Simulation summary

Crystal; Symmetry; System; Functional; Remark; Result; measured
ordered Mg₀.₅Zn₀.₅O; No. 187; ε_biax = +2% in the (101̄0) plane; WC; -; calculated min. direct gap 1.794 eV; Mg0.5Zn0.5O (alloy, P63mc): band gap = 4.5 eV (film)
Ti3Zn2Ga; P4/mmm; -; AM05; -; ΔH_f -0.33 eV/atom; -
IBr; Cmcm; -; r2SCAN+D3(BJ); -; calculated min. direct gap 1.729 eV; -
GaHgCuTe₃; No. 8; -; DFT-LDA; doubtful: it includes the strain energy of another functional's geometry; ΔH_f -0.19 eV/atom; -